{"formula": "Cu3Co", "sg": "P63/mmc, no. 194", "xc": "EAM (force field)", "atomic volume [Å3/atom]": 11.8}
{"formula": "MgZnF4", "sg": "Cmmm", "xc": "PBE", "remark": "doubtful", "lowest Γ-point phonon frequency excluding acoustic modes (imaginary reported as negative) [1/cm]": 82.71}
{"formula": "Zn2AuNi2Ti", "sg": "P4mm, no. 99", "case": "-1.6% biaxial strain in the (100) plane", "xc": "optB86b-vdW", "near-Fermi-level density of states (DOS, window half-width ≈ 0.2 eV) [states/eV per atom]": 0.723}
{"formula": "AlB2N3", "sg": "P-3m1, no. 164", "xc": "PBE+D3", "remark": "doubtful: the gap is so narrow that the bands may be crossed or inverted", "calculated smallest valence-to-conduction band gap at the same k-point [eV]": 0.583}
{"formula": "Pb2GaSbO6", "sg": "P4/mmm", "case": "-2% biaxial strain in the (100) plane", "xc": "PBEsol", "atomic volume [Å3/atom]": 12.2}
{"formula": "NiCrTe2", "sg": "P-3m1, no. 164", "case": "-1.5% uniaxial strain along [11-20]", "xc": "PBE", "calculated band gap [eV]": 0.00}
{"formula": "Zn4S3Te", "sg": "P3m1, no. 156", "xc": "PET-MAD-S 1.6 (machine-learned potential)", "lowest Γ-point phonon frequency excluding acoustic modes (imaginary reported as negative) [1/cm]": 44.31}
{"formula": "BeS", "sg": "Fm-3m, no. 225", "xc": "PBEsol", "crystal density [g/cm³]": 2.825, "average nearest-neighbour interatomic distance [Å]": 2.294, "unit cell dimension a [Å]": 4.588, "minimum distance from Be to any other atom [Å]": 2.294, "measured": "BeS (ZnS type, F-43m): density 2.36 g/cm³"}
{"formula": "B1 MgO", "case": "-1.6% biaxial strain in the (111) plane", "xc": "HSE06@PBE", "calculated band gap [eV]": 6.46, "measured": "unstrained MgO (rock salt, Fm-3m): band gap 7.7 eV"}
{"formula": "SnZrHfSe6", "sg": "P3m1, no. 156", "case": "+2% biaxial strain in the (0001) plane", "xc": "PBE+D3(BJ)", "atomic volume [Å3/atom]": 25.5}
{"formula": "SiGe", "sg": "P3m1, no. 156", "case": "+3.6% biaxial strain in the (0001) plane", "xc": "GFN1-xTB (tight binding)", "lowest Γ-point phonon frequency excluding acoustic modes (imaginary reported as negative) [1/cm]": 57.90}
{"formula": "diamond cubic Si", "sg": "Fd-3m", "xc": "PBE", "G_VRH [GPa]": 62.68, "VRH Young's modulus [GPa]": 152.3, "C11 [GPa]": 153.2, "C12 [GPa]": 56.79, "C44 [GPa]": 74.74, "measured": "shear modulus 63.7 GPa (300 K, sqrt(C44(C11-C12)/2) from single-crystal constants), Young's modulus 165 GPa (single crystal, whisker), C11 165.8 GPa (diamond cubic, single crystal, 298 K, p-type, 410 ohm cm), C12 64 GPa (cubic, single crystal, 298 K), C44 79.6 GPa (cubic, single crystal, 298 K)"}
{"formula": "Ni2PdPtGe4", "sg": "Pm, no. 6", "case": "+1% biaxial strain in the (001) plane", "xc": "r2SCAN", "remark": "doubtful: the average over energy may be far from the value at the Fermi level itself, and can even change the other way", "near-Fermi-level density of states (DOS, window half-width ≈ 0.2 eV) [states/eV per atom]": 0.277}
{"formula": "GeSi3", "sg": "P2/m, no. 10", "xc": "Tersoff (force field)", "atomic volume [Å3/atom]": 20.6}
{"formula": "fluorite-type CoSi2", "xc": "r2SCAN", "near-Fermi-level density of states (DOS, window half-width ≈ 0.2 eV) [states/eV per atom]": 0.321, "mean Fermi velocity ⟨vF⟩ [10⁵ m/s]": 7.912, "temperature of fusion (T_fus) [K]": 1901, "measured": "melting point 1599 K"}
{"formula": "rock-salt ScN", "sg": "Fm-3m, no. 225", "xc": "LAK", "calculated smallest valence-to-conduction band gap at the same k-point [eV]": 1.542, "measured": "smallest direct gap 2.1 eV (rock-salt)"}
{"formula": "Al4SeS3", "sg": "Pm, no. 6", "xc": "HSE06@PBE", "calculated band gap [eV]": 2.50}
{"formula": "Co3Cu3Cd2N2", "sg": "P-4m2", "case": "+2.4% biaxial strain in the (001) plane", "xc": "PBEsol", "net spin moment [μ_B/atom]": 0.19}
{"formula": "CoSi", "sg": "Fm-3m, no. 225", "xc": "GFN1-xTB (tight binding)", "atomic volume [Å3/atom]": 13.0}
{"formula": "ZnGeO3", "sg": "C2/c, no. 15", "xc": "PBE+D3(BJ)", "calculated smallest valence-to-conduction band gap at the same k-point [eV]": 2.187}
{"formula": "TiHfO4", "sg": "F-43m", "xc": "r2SCAN+rVV10", "atomic volume [Å3/atom]": 26.9}
{"formula": "Mn2CaP2", "sg": "P-3m1, no. 164", "xc": "PBEsol", "near-Fermi-level density of states (DOS, window half-width ≈ 0.2 eV) [states/eV per atom]": 0.664, "degree of spin polarisation around EF [%]": 13.76, "largest local spin magnetic moment μ_spin [μB]": 1.726}
{"formula": "LaCrBC", "sg": "P41", "xc": "PBE", "net spin moment [μ_B/atom]": 0.52}
{"formula": "Ni2Pd3Co", "sg": "C2/m, no. 12", "case": "-4.5% uniaxial strain along [001]", "xc": "LDA", "calculated band gap [eV]": 0.00}
{"formula": "FeMnF4", "case": "ultrathin sheet", "xc": "PBE", "DOS(EF) [states/eV per atom]": 1.315, "degree of spin polarisation around EF [%]": -100, "largest local spin magnetic moment μ_spin [μB]": 4.652}
{"formula": "GeSnSe4", "case": "ultrathin sheet", "xc": "PBEsol", "average nearest-neighbour interatomic distance [Å]": 2.591, "vertical distance between the top and bottom atoms [Å]": 3.123, "unit cell dimension a [Å]": 3.685, "length of lattice vector b [Å]": 6.396, "mean distance between the germanium site and the 6 closest atoms [Å]": 2.578}
{"formula": "NbTaNa2O6", "sg": "R3, no. 146", "xc": "HSE06@PBE", "calculated band gap [eV]": 4.56}
{"formula": "PdIr2", "sg": "I4/mmm, no. 139", "case": "-2% uniaxial strain along [001]", "xc": "PBE", "atomic volume [Å3/atom]": 14.7}
{"formula": "Ni2GeSi", "sg": "P21, no. 4", "case": "-2.4% biaxial strain in the (001) plane, other dimensions held", "xc": "PBE", "near-Fermi-level density of states (DOS, window half-width ≈ 0.2 eV) [states/eV per atom]": 0.345}
{"formula": "AlAgTe2", "sg": "I-42d, no. 122", "case": "+1.6% biaxial strain in the (001) plane", "xc": "PBE", "lattice strain perpendicular to the (001) planes [%]": -2.103}
{"formula": "Ag5Ge2", "sg": "R-3m, no. 166", "case": "+0.5% biaxial strain in the (10-10) plane", "xc": "PBEsol", "lattice strain perpendicular to the (10-10) planes [%]": -0.700}
{"formula": "C", "case": "ultrathin sheet, +2% biaxial strain in its plane", "xc": "LDA", "work function φ [eV]": 4.66}